First-principles data

Q: What does GGA-PBEsol give for Ni<sub>4</sub>Co<sub>3</sub>Mn<sub>3</sub> (P4mm, #99)?
A: The a-axis length is 2.429 Å and the c lattice constant is 17.67 Å.

Q: What does GGA-PBEsol give for TaLa<sub>2</sub>NaO<sub>6</sub> (R3, #146)?
A: The a-axis length is 5.826 Å and the c lattice constant is 14.32 Å.

Task: estimate the r²SCAN result for Au<sub>Rh</sub> in Al<sub>3</sub>RhRu<sub>2</sub> (P4/mmm, #123) (sublattice concentration 1/4).
Answer: a-axis length 2.998 Å, c lattice constant 8.959 Å, mean dopant–neighbour distance over the 8 closest atoms 2.699 Å and volume change per atom 1.402 %

Q: What does r²SCAN give for RhTiP (P31m, #157)?
A: The a-axis length is 6.250 Å and the c lattice constant is 3.654 Å.

Task: estimate the r²SCAN result for CoGe (cobalt monogermanide) (R-3m, #166).
Answer: a-axis length 4.100 Å, c lattice constant 5.006 Å, ρ 8.992 g/cc, average nearest-neighbour interatomic distance 2.503 Å and mean bond length at the Ge site for 8-fold coordination 2.508 Å
Experimentally, CoGe (Ni3Sn4 type, C2/m) has a density of 8.24 g/cm³ (pycnometric).

Task: estimate the r²SCAN result for Ba2Pd3AuSn4 (P-4m2).
Answer: a-axis length 4.781 Å and c lattice constant 10.89 Å

Task: estimate the r²SCAN result for rock-salt ZrN (Fm-3m).
Answer: a-axis length 4.586 Å, ρ 7.247 g/cc, average nearest-neighbour interatomic distance 2.293 Å and smallest interatomic separation 2.293 Å
In experiments on ZrN (Fm-3m), a = 4.578 Å (fcc) and the density is 7.32 g/cm³ (fcc).

Task: estimate the GGA-PBEsol result for Sn<sub>2</sub>In<sub>6</sub>Mg (P-3m1, #164).
Answer: a-axis length 5.172 Å, c lattice constant 9.883 Å, ρ 6.895 g/cc, average nearest-neighbour interatomic distance 3.138 Å and smallest interatomic separation 3.078 Å

Q: What does r²SCAN give for Bi<sub>As</sub> (site 2 of 3) in AlGa<sub>4</sub>P<sub>2</sub>As<sub>3</sub> (Imm2, #44) (sublattice concentration 1/15)?
A: The a-axis length is 3.965 Å, the length of lattice vector b is 3.965 Å, the c lattice constant is 28.06 Å, the mean dopant–neighbour distance over the 4 closest atoms is 2.637 Å and the volume change per atom is 1.388 %.

Q: What does GGA-PBEsol give for D024 Pd<sub>3</sub>Ti (P6<sub>3</sub>/mmc, #194)?
A: The a-axis length is 5.471 Å and the c lattice constant is 8.926 Å.
Experimentally, it has a = 5.489, c = 8.964 Å (DO24).

Task: estimate the GGA-PBEsol result for PdNi (C2/m).
Answer: a-axis length 8.765 Å, length of lattice vector b 2.663 Å, c lattice constant 4.437 Å, ρ 10.88 g/cc, average nearest-neighbour interatomic distance 2.511 Å and β angle of the conventional unit cell 103.2 degrees

Task: estimate the r²SCAN result for Ge<sub>In</sub> (site 2 of 2) in In<sub>3</sub>Ca<sub>9</sub>O<sub>2</sub> (P-3m1, #164) (sublattice concentration 1/6).
Answer: a-axis length 6.958 Å, c lattice constant 8.492 Å, mean dopant–neighbour distance over the 12 closest atoms 3.444 Å and volume change per atom -1.851 %

Q: What does r²SCAN give for Mo substituting for V (site 3 of 3) in Ta4V3Rh (P4/mmm) (1 in 12)?
A: The a-axis length is 4.453 Å, the c lattice constant is 6.318 Å, the mean dopant–neighbour distance over the 8 closest atoms is 2.728 Å and the volume change per atom is 0.475 %.

Task: estimate the r²SCAN result for SnNi<sub>6</sub>TeSe (I4mm, #107).
Answer: a-axis length 3.734 Å, c lattice constant 18.56 Å, ρ 8.696 g/cc, average nearest-neighbour interatomic distance 2.458 Å and smallest interatomic separation 2.319 Å

Task: estimate the r2SCAN+D3(BJ) result for Ni<sub>Ga</sub> in h-gallium telluride (sublattice concentration 1/16).
Answer: a-axis length 4.071 Å, c lattice constant 16.68 Å, mean dopant–neighbour distance over the 4 closest atoms 2.417 Å and volume change per atom -1.795 %

Q: What does r²SCAN give for Pd2Au7 (P-31m)?
A: The a-axis length is 5.011 Å, the c lattice constant is 7.017 Å, the ρ is 17.32 g/cc, the average nearest-neighbour interatomic distance is 2.848 Å and the mean bond length at the Pd site for 12-fold coordination is 2.870 Å.

Task: estimate the r²SCAN result for CaCu5-type Pt<sub>5</sub>Sr.
Answer: a-axis length 5.439 Å and c lattice constant 4.372 Å
When it is measured, a = 5.397, c = 4.364 Å (Cu5Ca type, X-ray diffraction).

Q: What does r²SCAN give for Ba<sub>2</sub>PI (R-3m, #166)?
A: The a-axis length is 4.757 Å and the c lattice constant is 24.98 Å.
As measured, Ba2PI (R-3m) has a = 4.68, c = 24.69 Å (anti-α-NaFeO2 type).

Task: estimate the r²SCAN result for Sb<sub>In</sub> in chalcopyrite copper indium sulfide (sublattice concentration 1/8).
Answer: a-axis length 5.547 Å, c lattice constant 11.17 Å, mean dopant–neighbour distance over the 4 closest atoms 2.651 Å and volume change per atom 1.313 %

Q: What does GGA-PBEsol give for AlCoIrHf (F-43m, #216)?
A: The a-axis length is 6.148 Å, the ρ is 13.05 g/cc, the average nearest-neighbour interatomic distance is 2.662 Å and the smallest interatomic separation is 2.662 Å.

Task: estimate the r²SCAN result for Nb<sub>Mo</sub> (site 2 of 2) in MoBa<sub>3</sub>O<sub>6</sub> (R-3, #148) (sublattice concentration 1/4).
Answer: a-axis length 10.35 Å, c lattice constant 12.00 Å, mean dopant–neighbour distance over the 6 closest atoms 2.017 Å and volume change per atom 0.872 %

Task: estimate the r²SCAN result for PdCu (R-3m).
Answer: a-axis length 2.707 Å and c lattice constant 12.64 Å

Q: What does r²SCAN give for CdHg2SSe2 (Cm)?
A: The a-axis length is 7.442 Å, the length of lattice vector b is 12.90 Å and the c lattice constant is 7.026 Å.

Q: What does r²SCAN give for WCr4Al (F-43m)?
A: The a-axis length is 6.720 Å.

Task: estimate the r²SCAN result for Au<sub>2</sub>Cr (I4/mmm, #139).
Answer: a-axis length 3.460 Å and c lattice constant 8.518 Å

Task: estimate the GGA-PBEsol result for Cu<sub>3</sub>Gd<sub>3</sub>Sb<sub>4</sub> (I-43d, #220).
Answer: a-axis length 9.496 Å

Q: What does r²SCAN give for Sn<sub>Ti</sub> (site 2 of 4) in ordered Zr<sub>0.5</sub>Ti<sub>0.5</sub>N (P4mm, #99) (25% Sn substitution)?
A: The a-axis length is 3.177 Å, the c lattice constant is 18.26 Å, the mean dopant–neighbour distance over the 6 closest atoms is 2.319 Å and the volume change per atom is 5.435 %.

Task: estimate the r²SCAN result for CuRbC<sub>2</sub> (P4<sub>2</sub>/mmc, #131).
Answer: a-axis length 4.893 Å and c lattice constant 8.332 Å
As measured, CuRbC2 (P42/mmc) has a = 4.918 Å (X-ray powder diffraction).

Task: estimate the r²SCAN result for Al<sub>5</sub>S<sub>6</sub> (C2/m, #12).
Answer: a-axis length 6.169 Å, length of lattice vector b 10.64 Å, c lattice constant 6.161 Å, ρ 2.853 g/cc, average nearest-neighbour interatomic distance 2.428 Å and β angle of the conventional unit cell 109.6 degrees

Q: What does r²SCAN give for Cu substituting for Mg in MgZrPtPd (F-43m) (1 in 8)?
A: The a-axis length is 6.489 Å, the mean dopant–neighbour distance over the 8 closest atoms is 2.820 Å and the volume change per atom is -1.020 %.

Task: estimate the rVV10 result for Cd substituting for Ag in AgSe2O5 (P-1) (1 in 4).
Answer: a-axis length 5.484 Å, length of lattice vector b 6.931 Å, c lattice constant 7.671 Å, mean dopant–neighbour distance over the 4 closest atoms 2.207 Å and volume change per atom 0.261 %

Q: What does r²SCAN give for Al<sub>4</sub>In<sub>3</sub>AuBa<sub>2</sub> (P-4m2, #115)?
A: The a-axis length is 4.721 Å and the c lattice constant is 11.48 Å.